r2SCAN meta-GGA gives Al2COTi4 (P-3m1, #164) a volume of 13.4 Å³ per atom.
vdW-DF-cx predicts that orthorhombic indium(II) sulfide has a volume of 22.9 Å³ per atom. Experiment gives it a volume of 23.29 Å³/atom (diffraction).
Boltzmann equation in the hybrid HSE06 gives BeTe2Zn (P-4m2, #115) (temperature: 300) a mean lattice thermal conductivity at 300 K by the Boltzmann equation in HSE06 of 20.39 W/(m K), a lattice thermal conductivity in its worst direction at 300 K by the Boltzmann equation in HSE06 of 17.96 W/(m K), a ratio of the best direction's lattice thermal conductivity to the worst's at 300 K by the Boltzmann equation in HSE06 of 1.20, a mean width of the phonons, as a share of their frequency, at 300 K by the Boltzmann equation in HSE06 of 0.50 % and a share of the lattice thermal conductivity that is tunnelling between modes at 300 K by the Boltzmann equation in HSE06 of 0.20 %.
r2SCAN meta-GGA gives MgZrAg (P4/nmm) a formation energy of -0.14 eV per atom.
r2SCANh predicts that AlAsSZn (R3m, #160) has a calculated least direct gap of 2.38 eV, a calculated band gap with spin-orbit coupling of 2.29 eV, a density of 3.90 g/cm³ and an energy above competing phases of 3 meV/atom.
HSE06 hybrid DFT predicts that La3MoO6 (R-3, #148) (remark: without scattering by spins) has a lattice thermal conductivity along a at 300 K by the Boltzmann equation in HSE06 of 7.31 W/(m K), a lattice thermal conductivity along b at 300 K by the Boltzmann equation in HSE06 of 7.31 W/(m K), a lattice thermal conductivity along c at 300 K by the Boltzmann equation in HSE06 of 4.94 W/(m K), a mean lattice thermal conductivity with one isotope of each element at 300 K by the Boltzmann equation in HSE06 of 6.54 W/(m K) and a lattice thermal conductivity in its best direction at 300 K by the Boltzmann equation in HSE06 of 7.31 W/(m K).
r2SCAN meta-GGA predicts that Cu4MnSn (F-43m, #216) has a bulk modulus of 126 GPa.
HSE06 hybrid DFT predicts that clinopyroxene magnesium metagermanate has a lattice thermal conductivity along a at 300 K by the Boltzmann equation in HSE06 of 8.68 W/(m K), a lattice thermal conductivity along b at 300 K by the Boltzmann equation in HSE06 of 8.00 W/(m K), a lattice thermal conductivity along c at 300 K by the Boltzmann equation in HSE06 of 13.93 W/(m K), a free path beyond which half of the heat is carried at 300 K by the Boltzmann equation in HSE06 of 64.3 nm, a mean lattice thermal conductivity with one isotope of each element at 300 K by the Boltzmann equation in HSE06 of 10.76 W/(m K) and a share of the heat-carrying phonons' scattering that is by four-phonon collisions at 300 K by the Boltzmann equation in HSE06 of 3.5 %.
r2SCAN+U predicts that La3O6V (Cmc2_1, #36) (remark: without scattering by spins) has a lattice thermal conductivity along a at 300 K by the Boltzmann equation in r2SCAN+U of 2.54 W/(m K), a lattice thermal conductivity along b at 300 K by the Boltzmann equation in r2SCAN+U of 2.13 W/(m K), a lattice thermal conductivity along c at 300 K by the Boltzmann equation in r2SCAN+U of 3.36 W/(m K), a lattice thermal conductivity in its best direction at 300 K by the Boltzmann equation in r2SCAN+U of 3.36 W/(m K) and a mean lattice thermal conductivity with one isotope of each element at 300 K by the Boltzmann equation in r2SCAN+U of 2.68 W/(m K).
r2SCAN+rVV10 gives P3RbZn4 (P4/mmm, #123) a volume of 20.2 Å³ per atom. In the lab, it shows a volume of 20.74 Å³/atom (200 K, diffraction).
DFT-LDA gives ε-iron monosilicide (P2_13, #198) a formation energy of -0.63 eV per atom. Experimentally, it has a formation enthalpy of -19.2 kcal/mol (FeSi type).
TASK gives BaSi2-type strontium digermanide a calculated excess of the least direct gap over the band gap in TASK of 0.24 eV.
r2SCAN meta-GGA gives niobium oxide phosphate (Cc, #9) a formation energy of -2.68 eV per atom.
r2SCAN+U+rVV10 predicts that zinc fluorotitanate (R-3, #148) has a bulk modulus of 31 GPa.
r2SCAN meta-GGA gives the (100) surface of CuGaSnS4 (I-4) a surface energy of 0.58 J/m².
r2SCAN meta-GGA predicts that the (100) surface of Mg6SiO8 (Fm-3m) has a surface energy of 1.04 J/m².